| Compound | Symmetry | Case | Method | Remark | Result | lab value |
|---|---|---|---|---|---|---|
| GaIn4As2Sb3 | #119 | uniaxial strain ε = +2% along [100] | r2SCAN | - | c-axis lattice parameter 30.99 angstrom; volumetric mass density 5.512 g/cm3; ⟨d_NN⟩ 2.711 angstrom; shortest Ga–X distance (X in the first shell) 2.559 angstrom; longest Ga bond length in the first coordination shell 2.584 angstrom; mean lateral strain ε_lat -0.563 % | - |
| Cd2OTe | #122 | under biaxial strain of -0.75% in the (100) plane | r2SCAN | - | c-axis lattice parameter 11.29 angstrom; volumetric mass density 6.398 g/cm3; ⟨d_NN⟩ 2.379 angstrom; shortest Cd–X distance (X in the first shell) 2.224 angstrom; longest Cd bond length in the first coordination shell 2.228 angstrom; strain perpendicular to the (100) plane 1.191 % | - |
| Sc2Hf2CoIrCu2 | #115 | under biaxial strain of +1.5% in the (100) plane | r2SCAN | - | c-axis lattice parameter 6.510 angstrom; volumetric mass density 10.28 g/cm3; ⟨d_NN⟩ 2.749 angstrom; shortest Hf–X distance (X in the first shell) 2.734 angstrom; longest Hf bond length in the first coordination shell 3.336 angstrom; strain perpendicular to the (100) plane -1.415 % | - |
| NaGaS2 | #122 | - | PBEsol | doubtful | c-axis lattice parameter 8.970 angstrom | - |
| 4H-Ag | #194 | uniaxial strain ε = -1% along [0001] | r2SCAN | doubtful: the k-mesh, or the interpolation on it, may be too coarse | c-axis lattice parameter 9.476 angstrom; ⟨d_NN⟩ 2.899 angstrom; shortest Ag–X distance (X in the first shell) 2.899 angstrom; longest Ag bond length in the first coordination shell 2.901 angstrom | unstrained Ag (P63/mmc): a = 2.886, c = 10 Å (diffraction) |
| NiCuAl4 | #156 | under biaxial strain of -1% in the (10-10) plane | r2SCAN | - | c-axis lattice parameter 12.28 angstrom; volumetric mass density 4.671 g/cm3; ⟨d_NN⟩ 2.531 angstrom; shortest Ni–X distance (X in the first shell) 2.438 angstrom; longest Ni bond length in the first coordination shell 2.787 angstrom; strain perpendicular to the (10-10) plane 0.886 % | - |
| Ti4WCu3 | #123 | under biaxial strain of -3% in the (100) plane | r2SCAN | - | c-axis lattice parameter 11.78 angstrom; volumetric mass density 8.058 g/cm3; ⟨d_NN⟩ 2.665 angstrom; shortest Cu–X distance (X in the first shell) 2.643 angstrom; longest Cu bond length in the first coordination shell 3.260 angstrom; strain perpendicular to the (100) plane 4.102 % | - |
| Rh2Ni3 | I4/mmm | - | PBEsol | doubtful | c-axis lattice parameter 17.32 angstrom | - |
| MnNiSe2O8 | #164 | - | HSE06 | not the ground state; doubtful: two programs disagree under PBEsol | c-axis lattice parameter 6.247 angstrom | - |
| SiNH6F | #160 | at 1 gigapascals | HSE06+D3 | doubtful: two programs disagree under rev-vdW-DF2 | c-axis lattice parameter 14.79 angstrom; shortest H–X distance (X in the first shell) 1.051 angstrom | - |
| BiOF | #156 | - | r2SCAN+D3(BJ) | doubtful: two programs disagree under rev-vdW-DF2 | c-axis lattice parameter 4.196 angstrom | - |
| Ti3C2As | P63/mmc | -3% biaxial strain in the (10-10) plane | r2SCAN | - | c-axis lattice parameter 16.41 angstrom; volumetric mass density 5.700 g/cm3; ⟨d_NN⟩ 2.178 angstrom; shortest Ti–X distance (X in the first shell) 2.082 angstrom; longest Ti bond length in the first coordination shell 2.252 angstrom; strain perpendicular to the (10-10) plane 2.713 % | - |